Calculated properties

r2SCAN predicts that CoNi3SiGe3 (Pm) has a volume of 12.8 Å^3/atom.
PET-OMAD-S (machine-learned potential) predicts that ordered Hf0.25Ti0.75O2 (P2, No. 3) has a volume of 10.6 Å^3/atom.
PBEsol predicts that rutile TiO2 (P4_2/mnm, No. 136) has a volume of 10.4 Å^3/atom. In the lab, it shows a volume of 10.38 Å³/atom (diffraction).
r2SCAN gives La2CH2 (I-4m2, No. 119) (at 6 GPa) a volume of 22.2 Å^3/atom.
LDA predicts that MgSiP2 (Pna21) has a volume of 20.5 Å^3/atom. Experiment gives MgSiP2 (I-42d) a volume of 20.65 Å³/atom (diffraction).
MACE-MPA-0 (machine-learned potential) predicts that ordered NiSi0.5Ge0.5 (Pmc2_1, No. 26) has a volume of 12.9 Å^3/atom.
PBE predicts that AlB2N3 (Cmc2_1, No. 36) has a volume of 7.3 Å^3/atom.
PET-MAD-S 1.6 (machine-learned potential) gives Ba2SrTi3O9 (P4mm) (+1.5% biaxial strain in the (100) plane) a volume of 12.9 Å^3/atom.
LAK predicts that Rh (Fm-3m, No. 225) has a volume of 14.5 Å^3/atom. Experimentally, Rh (Fm-3m) has a volume of 13.75 Å³/atom (diffraction).
MACE-MPA-0+D3(BJ) (machine-learned potential) gives La2PbTiO6 (R-3) (+3.6% biaxial strain in the (0001) plane) a volume of 15.6 Å^3/atom.
rigid-ion Morse (force field) gives ZnCoO2 (P3m1, No. 156) (+0.75% biaxial strain in the (0001) plane) (remark: not the ground state) a volume of 11.8 Å^3/atom.
PBE gives Ba2CuCrF8 (Fmmm) (-1.5% biaxial strain in the (100) plane) a volume of 17.1 Å^3/atom.
PBE predicts that MoZrNb2Ta2N6 (P-6, No. 174) has a volume of 11.8 Å^3/atom.
GFN1-xTB (tight binding) gives Co2Si (P6_3/mmc, No. 194) (at 16 GPa) a volume of 10.3 Å^3/atom. In experiments on Co2Si (Pnma) at ambient pressure, the volume is 10.89 Å³/atom (diffraction).
PBE predicts that ordered Sn0.25Si0.25Ge0.5 (P3m1, No. 156) (+2% biaxial strain in the (0001) plane) has a volume of 26.9 Å^3/atom.
r2SCAN gives dhcp Cu a volume of 11.5 Å^3/atom. Measurements on Cu (Fm-3m) find a volume of 11.83 Å³/atom (diffraction).
MACE-MPA-0 (machine-learned potential) predicts that NbRuSr2O6 (P4/mbm, No. 127) has a volume of 13.2 Å^3/atom.
PBE+D3(BJ) gives ordered Mo0.75W0.25S2 (Pmm2, No. 25) (-1.6% biaxial strain in the (010) plane) a volume of 16.8 Å^3/atom.
PBE+U gives MgFe2F8 (I422) a volume of 11.7 Å^3/atom.
r2SCAN predicts that ordered Tl3Si0.5Ge0.5F7 (Cmmm, No. 65) (at 3 GPa) has a volume of 15.7 Å^3/atom.
SevenNet-l3i5+D3(BJ) (machine-learned potential) predicts that GaCaLiAs2 (P3m1, No. 156) has a volume of 20.5 Å^3/atom.
PBEsol gives L10 GaTi (+1.6% biaxial strain in the (001) plane) a volume of 15.3 Å^3/atom.
PBEsol gives Ga2In4As3Sb3 (Amm2, No. 38) (at 6 GPa) a volume of 21.6 Å^3/atom.
MACE-MPA-0+D3(BJ) (machine-learned potential) predicts that ordered Ga0.5Al0.5Sb (P3m1, No. 156) has a volume of 28.8 Å^3/atom.